Computed values

compound, case, theory, atomic volume [Å³ per atom], experiment
orthorhombic SiS2, at 4 GPa, PBE+D3(BJ), 20.0, SiS2 (Ibam) at ambient pressure: volume = 24.96 Å³/atom (diffraction)